First-principles data

Task: estimate the DFT-r2SCAN result for Rh₁₃Ni₃ (Amm2, no. 38).
Answer: volume 13.3 Å³ per atom

Q: What does DFT-r2SCAN give for SrPdS₂O₈ (R3̄, no. 148)?
A: The volume is 12.2 Å³ per atom.

Task: estimate the r2SCAN+rVV10 result for C10H12N2O3S (P-1).
Answer: volume 9.2 Å³ per atom

Q: What does r2SCAN+rVV10 give for FrTl2Cl3 (I4/mmm)?
A: The volume is 36.4 Å³ per atom.

Task: estimate the DFT-r2SCAN result for Al₂RhSr (Cmcm, no. 63).
Answer: volume 22.1 Å³ per atom

Task: estimate the DFT-r2SCAN result for LaMgAgIn (F-43m).
Answer: volume 25.0 Å³ per atom

Task: estimate the DFT-r2SCAN result for RhGaInS₄ (Imma, no. 74).
Answer: volume 19.8 Å³ per atom

As measured, NdP5O14 (P21/c) has a volume of 12.83 Å³/atom (320 K, diffraction).
Q: What does DFT-r2SCAN give for NdP5O14 (P21/c)?
A: The volume is 13.0 Å³ per atom.

Task: estimate the r2SCAN+rVV10 result for PuY₃Rb₄Se₈ (R3̄m, no. 166).
Answer: volume 30.6 Å³ per atom

Task: estimate the r2SCAN+U+rVV10 result for Rb2MgMnCl6 (R-3m).
Answer: volume 25.6 Å³ per atom

Q: What does r2SCAN+rVV10 give for PuU₃Rb₄Se₈ (R3̄m, no. 166)?
A: The volume is 31.9 Å³ per atom.

Q: What does r2SCAN+U give for CaFeTaO5 (C2/c)?
A: The volume is 13.2 Å³ per atom.

Q: What does DFT-r2SCAN give for In₂Au₂Pd₃ (R3̄m, no. 166)?
A: The volume is 17.5 Å³ per atom.

Q: What does r2SCAN+U+rVV10 give for VTlSbI₆ (P312, no. 149)?
A: The volume is 40.6 Å³ per atom.

Q: What does DFT-r2SCAN give for Sn₂AuAgLa₂ (P3m1, no. 156)?
A: The volume is 26.6 Å³ per atom.

Task: estimate the DFT-r2SCAN result for Co2Ir (Immm).
Answer: volume 12.4 Å³ per atom

Task: estimate the r2SCAN+rVV10 result for La10Bi3Te3 (P-62m).
Answer: volume 33.0 Å³ per atom

In experiments on Bi2GeO5 (Cmc21), the volume is 14.46 Å³/atom (diffraction).
Q: What does DFT-r2SCAN give for Bi₂GeO₅ (C2/c, no. 15)?
A: The volume is 15.8 Å³ per atom.

Q: What does DFT-r2SCAN give for Au₁₂Pd₅Ca₂ (R3̄m, no. 166)?
A: The volume is 18.7 Å³ per atom.

Task: estimate the DFT-r2SCAN result for AlFeRu₂ (P4/mmm, no. 123).
Answer: volume 13.0 Å³ per atom

Q: What does DFT-r2SCAN give for ScHoO₂Se (P2₁/m, no. 11)?
A: The volume is 16.9 Å³ per atom.

Q: What does DFT-r2SCAN give for In₈ZnLa₂ (P4/mmm, no. 123)?
A: The volume is 26.2 Å³ per atom.

Q: What does DFT-r2SCAN give for Ba₃H₅I (Cmcm, no. 63)?
A: The volume is 22.0 Å³ per atom.

In experiments on ZnS2O6·6H2O (P-1), the volume is 10.69 Å³/atom (diffraction).
Task: estimate the r2SCAN+rVV10 result for ZnS₂O₆·6H₂O (P1̄, no. 2).
Answer: volume 10.2 Å³ per atom